Y₃PdZn₂ (#164) / r²SCAN+SOC / ΔEf -0.57 eV atom⁻¹
Mg₂BeTe₃ (#9) / r²SCAN+D3(BJ)-ATM / cell volume per atom 29.2 Å³/atom
GdTaSbO (#129) / SevenNet-l3i5 (machine-learned potential) / elastic constant C11 134.4 GPa / elastic constant C12 135.5 GPa / elastic constant C13 76.40 GPa / elastic constant C33 73.29 GPa / elastic constant C44 41.68 GPa
HfPt₅ (#65) / SevenNet-0 (machine-learned potential) / ΔEf -0.74 eV atom⁻¹
Co₂In₃ (#164) / DFT (r2SCAN) / theoretical density 8.605 g/cm3 / average nearest-neighbor distance 2.631 Å / a-axis lattice constant 4.403 Å / length of lattice vector c 5.315 Å / average of the 11 shortest interatomic distances from the Co site 2.769 Å
Mg₂ZnO₃ (#129) / DFT (r2SCAN) / cell volume per atom 9.4 Å³/atom
wurtz-stannite AgCd₂GaSe₄ / MACE-MPA-0 (machine-learned potential) / ΔEf -0.56 eV atom⁻¹
NbNiGe (#139) / DFT (r2SCAN) / ΔEf -0.48 eV atom⁻¹
LuFCl₂ (#15), under 8 GPa / hybrid DFT (HSE06) / computed Eg 6.40 eV
Ni₄AgIn (#65) / MACE-MPA-0 (machine-learned potential) / Hill-averaged shear modulus GH 46.93 GPa / Hill Young's modulus EH 126.1 GPa / Poisson's ratio (Hill) 0.343 / longitudinal sound speed in the polycrystalline material 4.582 km s⁻¹ / polycrystalline shear wave velocity 2.238 km s⁻¹ / Debye temperature from elastic constants 314.2 K
Ga3AlPAs3 (Pmm2), +1% biaxial strain in the (001) plane / DFT (PBEsol) (remark: doubtful) / mean electronic dielectric constant ε∞ 12.03 / zero-frequency electronic refractive index (directional average) 3.468
MgNb₂O₆ (#38) / DFT (r2SCAN) (remark: without LO-TO splitting) / highest-frequency Γ mode without LO–TO splitting 981 1/cm [experiment: MgNb2O6 (Pbcn): highest zone-centre phonon 906.8 cm⁻¹ (powder, doped, Raman)]